DFT results

When germanium diselenide (I-42d, tetragonal) (-1% (110) biaxial strain) is calculated with PBEsol, the volume is 26.6 Å³ per atom. When Hg2Li2SrP2 (R-3m, rhombohedral) is calculated with rMS-RPBEl, the volume is 21.3 Å³ per atom. We ran PET-OMat-S (machine-learned potential) on MgGa2Se4 (P-42m) and found that its volume is 26.2 Å³ per atom. When LiCoC4O4 (I-4m2) is calculated with PBEsol, the volume is 13.3 Å³ per atom. We ran HSE06+D3 on Ga2TeS (P6_3mc, hexagonal) and found that its volume is 26.4 Å³ per atom. When CeIr3B (Pm-3m, cubic) (-1.6% (001) biaxial strain) is calculated with MACE-MPA-0 (machine-learned potential), the volume is 15.2 Å³ per atom. We ran HSE06 on RbPbBi (P63mc) (+3% biaxial strain in the (11-20) plane) and found that its volume is 44.8 Å³ per atom. We ran vdW-DF-C09 on C6H9InF3NO (P21/c) and found that its volume is 9.7 Å³ per atom. When Cr2FePtNi2 (P4mm) is calculated with MACE-MPA-0 (machine-learned potential), the volume is 12.4 Å³ per atom. When Fe2Co3Pt (P-3m1, trigonal) (uniaxial [0001] strain of -1.2%) is calculated with EAM (force field), the volume is 11.4 Å³ per atom. We ran r2SCAN+D3(BJ) on PtNb2Se6 (C2/m) and found that its volume is 22.0 Å³ per atom. When Au3InSbBi (P21/m) is calculated with MACE-MPA-0 (machine-learned potential), the volume is 24.0 Å³ per atom. We ran r2SCAN on Ir2BC3 (Fmm2, orthorhombic) (remark: doubtful: the cell isn't fully relaxed) and found that its volume is 9.0 Å³ per atom. When NpSn3 (Pm-3m, cubic) (+4.5% (001) biaxial strain) is calculated with PBEsol, the volume is 24.8 Å³ per atom. Experimentally, unstrained NpSn3 (Pm-3m) has a volume of 24.77 Å³/atom (diffraction). When ZrTa3Sn2 (Fmm2, orthorhombic) is calculated with r2SCAN, the volume is 20.3 Å³ per atom. We ran PET-OMat-S (machine-learned potential) on Zr8OsRu (P-1, triclinic) (uniaxial [001] strain of -1.6%) and found that its volume is 20.7 Å³ per atom. When MgAl2Ga (I-4m2, tetragonal) is calculated with LDA, the volume is 17.2 Å³ per atom. We ran SevenNet-0 (machine-learned potential) on low-cristobalite AlPO4 (C2221) and found that its volume is 15.8 Å³ per atom. Experiment gives AlPO4 (P3121) a volume of 12.89 Å³/atom (diffraction). We ran rVV10 on carbon disulphide (Cmce, orthorhombic) (at 1.5 GPa) and found that its volume is 22.1 Å³ per atom. We ran r2SCAN+D3(BJ) on WSSe (P-6m2, hexagonal) and found that its volume is 19.2 Å³ per atom. We ran HSE06 on Ba2TlNbO6 (R-3) and found that its volume is 14.8 Å³ per atom. When MoPdS4 (P21/c) is calculated with HSE06, the volume is 16.4 Å³ per atom. We ran PBEsol on MgBeZn3Se5 (Imm2) and found that its volume is 21.9 Å³ per atom. When La2Ir4GePb3 (P-4m2, tetragonal) is calculated with PBEsol, the volume is 21.8 Å³ per atom.